Simulation summary

Compound	Symmetry	System	measured	Method	Average volume per atom [A^3/atom]
cubic Rh7Mg4As6	Im-3m	-	volume 15.43 Å³/atom (diffraction)	PBE	15.9
tetragonal Pb2Zn9Li9	I-4	-	-	r2SCAN	15.5
Ruddlesden-Popper HfSr2O4	-	-	-	r²SCAN+rVV10	15.1
CrB-type vanadium monoboride	-	-	volume 9.43 Å³/atom (diffraction)	r2SCAN	9.0
orthorhombic AlPtPd	Pnma	-	-	r2SCAN	14.4
monoclinic SnCs2Se3	C2/m	-	volume 41.20 Å³/atom (diffraction)	PBE	43.0
K3SbO4	I-42m	-	-	PBE	22.8
monoclinic EuCl2·2H2O	C2/m	-	-	r²SCAN+rVV10	16.0
tetragonal Mn2CaAs2	I4/mmm	-	-	r2SCAN	20.4
triclinic CdS2O7 (cadmium disulfate)	P-1	-	-	r2SCAN	16.1
monoclinic MoHfI2Br5	Pc	-	-	r²SCAN+U+rVV10	36.5
AlN (aluminum nitride)	-	-	volume 10.43 Å³/atom (diffraction)	HSE06	10.4
hexagonal Zn2Ru3La	P6/mmm	non-spin-polarized	-	r2SCAN	17.2
orthorhombic CoTiH	Pmma	-	-	r2SCAN	9.6
perovskite barium hafnium sulfide	-	-	-	PBE	24.7
V3Mo2GaC4	P-6m2	no spin	-	r2SCAN	10.7
rhombohedral Ni3Sm2Ge	R-3m	-	-	PBE	16.9
Fe2CoNi	I4/mmm	-	-	PBE	11.4
monoclinic CuCsSCl5	C2/c	-	-	r²SCAN+rVV10	27.1
orthorhombic CdGeN2 (cadmium germanium nitride)	Pmc2_1	-	-	HSEsol	12.7
tetragonal TiBaLi2S4	I-42m	-	-	PBE	23.2
Fr2RbCdF5	P4/mmm	-	-	r2SCAN	22.7
monoclinic Hg3Tl2Se4	C2/c	-	volume 27.26 Å³/atom (293 K, diffraction)	HSE06+D3	26.5
triclinic P2BrCl7	P1	-	-	r²SCAN+D4	30.7
rhombohedral Rb2IBr	R-3m	-	-	r²SCAN+rVV10	44.2
tetragonal AuAgGd	I4mm	-	-	r2SCAN	21.5
cubic SnIr2Li5	Pn-3m	-	-	r2SCAN	14.4
triclinic TiAgF6	P-1	-	volume 14.10 Å³/atom (diffraction)	r²SCAN+U	13.9
orthorhombic Mg2EuCs2Te4	Ima2	-	-	PBE	42.8
1T-HfS2	P-3m1	-	-	vdW-DF3-opt2	21.9
tetragonal CaK2P4O12	I-4	-	-	r2SCAN	14.0
tetragonal ReTiSr2O6	I4/m	-	-	r²SCAN+U	12.2